Calculated properties

According to SevenNet-0 (machine-learned potential), a neutral vacancy on the Ga sublattice (site 3 of 4) in ordered In0.2Ga0.8Sb (#8) (30-site supercell, all Δμ = 0 relative to the elemental phases) has a formation energy of 1.34 eV. At the r2SCAN level, the (100) face of tetragonal Sr2MgWO6 (slab thickness = 5.6 Å) shows an ionization potential of 5.05 eV. At the PBEsol level, the (11-20) face of InGaSbAs (#156) (slab thickness = 8.7 Å) shows a calculated smallest direct gap of 0.935 eV. At the MACE-MPA-0+D3(BJ) (machine-learned potential) level, the (110) face of anatase HfO2 (#141) (slab thickness = 4.2 Å) shows a surface energy of 2.03 J/m². At the PET-OMat-S (machine-learned potential) level, a neutral In-on-Sc antisite defect in ScInAl2N4 (#156) (32-site supercell, all Δμ = 0 relative to the elemental phases) shows a formation energy of 3.65 eV. According to PBE+D3(BJ), TiBr4 (P2/c) (remark: doubtful) has a mean electron effective mass of 2.62 electron masses. According to PBEsol, PdAu2Cu3Sn6 (R3) has a formation energy of -0.21 eV per atom. At the PET-OMAD-S (machine-learned potential) level, wurtzite BN shows a formation energy of -1.37 eV per atom. In the lab, it shows a formation enthalpy of -263.2 kJ/mol, or -1.364 eV/atom (powder, 298.15 K, fluorine bomb calorimetry). According to PBEsol, the (100) face of Y2Ni2Ge (#71) (slab thickness = 8.2 Å) has a work function of 3.56 eV. At the PBEsol level, the (010) surface of Zr3WRu2Si3 (Amm2) (17.7 Å film) shows a density of states within about 0.2 eV of the Fermi level of 0.525 states/eV per atom. At the HSE03 level, a C substitutional on N (next to 1 Ga and 3 In) in In2GaN3 (#186) (C doping level: 16.7%) (remark: doubtful) shows a net spin moment of the cell of 0.121 μB and a largest spin moment on one atom of 0.064 μB. According to HSE06@PBE, ordered InSe0.75S0.25 (#156) has a calculated widest gap near the Fermi level of 1.167 eV and a calculated gap between filled and empty levels of 1.167 eV. According to PBEsol, high quartz (SiO2) has a lattice constant a of 5.086 Å, a lattice constant c of 5.566 Å, a density of 2.400 g/cm³, a mean distance to the nearest neighbour of 1.617 Å and a mean distance from Si to its 4 nearest neighbours of 1.617 Å. As measured, SiO2 (P6222) has a = 4.99, c = 5.45 Å (β-quartz, high-temperature form) and a density of 2.53 g/cm³ (β-quartz, high-temperature phase). According to r2SCAN+rVV10, a P substitutional on Si (site 4 of 8) in SnGe3Si8 (#156) (1 of 24 replaced) (remark: doubtful: it includes the strain energy of another functional's geometry) has a substitution energy of 0.53 eV. According to B3LYP, the (001) face of α-cristobalite-like CO2 (slab thickness = 4.2 Å) has an electron affinity of 3.02 eV. At the PBE level, a B substitutional on Ge in Sn3SiGe2C6 (#8) (1 of 6 replaced) shows a substitution energy of 1.86 eV. At the WC level, a neutral vacancy on the Te sublattice (next to 3 Ge and 3 Y) in Ge2Y2Te5 (#164) (36 atoms/cell) shows a calculated gap between filled and empty levels of 0.685 eV. According to SevenNet-0 (machine-learned potential), Sc4AlInN6 (#12) has a bulk modulus of 210 GPa. At the RPBE+D3 level, SnSiO4 (C2) (remark: doubtful) shows a hole mass (harmonic mean over directions) of 4.934 m_e. At the PBEsol level, the (10-10) face of Co2NiSi6 (#164) (slab thickness = 9.8 Å) shows a surface energy of 2.13 J/m². At the r2SCAN+D3(BJ) level, AlGa3N4 (P3m1) shows a calculated widest gap near the Fermi level of 2.864 eV and a calculated gap between filled and empty levels of 2.864 eV. Experimentally, AlGa3N4 (alloy, P63mc) has a band gap of 3.95 eV (film, 106 nm, 300 K, spectroscopic ellipsometry). At the PBEsol level, a neutral Mg-on-Si antisite (site 2 of 2) in Mg4SnGeSi2N8 (P1) (32-atom cell) shows a net spin moment of the cell of 2 μB and a largest spin moment on one atom of 0.258 μB. At the LAK level, Si substituting for N (next to 1 B) in Ca3BN3 (P4/mmm) (1 in 12) (remark: doubtful) shows a net spin moment of the cell of 0.194 μB and a largest spin moment on one atom of 0.031 μB. According to MACE-MPA-0+D3(BJ) (machine-learned potential), a 2D form of H5As3O10 (#2) (2L) has a cleavage energy of 0.58 J/m².